According to r2SCAN+D3(BJ), CdK4P2 (R-3m) has a computed minimum vertical band gap of 1.321 eV.
According to r²SCAN, a free-standing 2D crystal of TiHfSe2Te2 (strained +1% along both in-plane axes) (remark: doubtful) has a workfunction of 5.03 eV.
According to PBE, CoCdC2S6 (R-3) has a net spin moment of 0.10 μ_B/atom.
At the PET-MAD-S 1.6 (machine-learned potential) level, Pd3LaSe4 (Pm-3n) (biaxial ε∥ = +0.75%, (110) plane) shows a mean atomic volume of 22.1 Å³/atom.
According to GFN1-xTB (tight binding), Ge2Si (C2/m) (biaxial ε∥ = -0.5%, (001) plane) has a lowest zone-center optical phonon frequency (negative if imaginary) of 69.72 cm⁻¹.
According to PBEsol, Mg2SiGeO6 (Cm) has a harmonic mean of the directional hole effective masses of 2.726 m_e.
According to PBE, WO3 (P4/nmm) has an a of 5.340 Å, a c lattice constant of 4.004 Å, a mass per unit volume of 6.743 g/cm^3, a mean distance to the closest neighbouring atom of 1.829 Å and a maximum first-shell W–neighbour separation r_max of 1.907 Å. Experimentally, WO3 (P4/nmm) has a = 5.303, c = 3.935 Å (diffraction). Experimentally, WO3 (P21/c) has a density of 7.27 g/cm³.
According to PBEsol, NbAlO4 (P2/c) has a polycrystalline shear modulus in the Voigt-Reuss-Hill approximation of 91.96 GPa, a Young's modulus (Voigt–Reuss–Hill average) of 240.9 GPa, a Hill-averaged Poisson ratio of 0.310, a polycrystalline P-wave velocity of 8.102 km/s and a polycrystalline transverse sound velocity of 4.254 km/s.